DFT results

When BaGe$_{3}$Te$_{4}$ (#6) is calculated with GW (G0W0@r2SCAN), the calculated E$_{gap}$ is 0.98 eV. When GaAl3BP5 (R3m) (on the lattice of GaAl3BAs5) is calculated with HSE06, the calculated E$_{gap}$ is 1.53 eV. We ran GLLB-SC on 2H-zinc selenide (-1.5% uniaxial strain along [1-100]) and found that its calculated E$_{gap}$ is 2.18 eV. Experimentally, unstrained ZnSe (wurtzite, P63mc) has a band gap of 2.83 eV. When CoFe$_{4}$Mn$_{3}$ (#10) is calculated with BEEF-vdW, the calculated E$_{gap}$ is 0.00 eV. We ran evGW@r2SCAN on In$_{3}$B$_{2}$As$_{4}$Sb (#8) and found that its calculated E$_{gap}$ is 0.53 eV. When Cr3Ge (Fm-3m) (-0.5% biaxial strain in the (111) plane) is calculated with TASK, the calculated E$_{gap}$ is 0.00 eV. In experiments on unstrained Cr3Ge (A15, Pm-3n), the band gap is 0 eV (a metal, no gap). We ran HSE06 on Hf2TiCrN4 (Pmm2) (+0.8% biaxial strain in the (100) plane) and found that its calculated E$_{gap}$ is 0.00 eV. We ran WC on CsNa2Au3Sb2 (R-3m) and found that its calculated E$_{gap}$ is 0.16 eV. We ran PBEsol on Al$_{5}$CoPt$_{4}$ (#123) (+3% shear strain between [001] and [100]) and found that its calculated E$_{gap}$ is 0.00 eV. When TiPt7 (Fm-3m) is calculated with TPSS, the calculated E$_{gap}$ is 0.00 eV. When Sn$_{2}$HfGeO$_{8}$ (#65) is calculated with HSE06, the calculated E$_{gap}$ is 3.66 eV. When NaGdS$_{2}$ (#166) is calculated with PBEsol, the calculated E$_{gap}$ is 1.81 eV. As measured, NaGdS2 (R-3m) has a band gap of 3.76 eV (doped, band edge in photoluminescence excitation).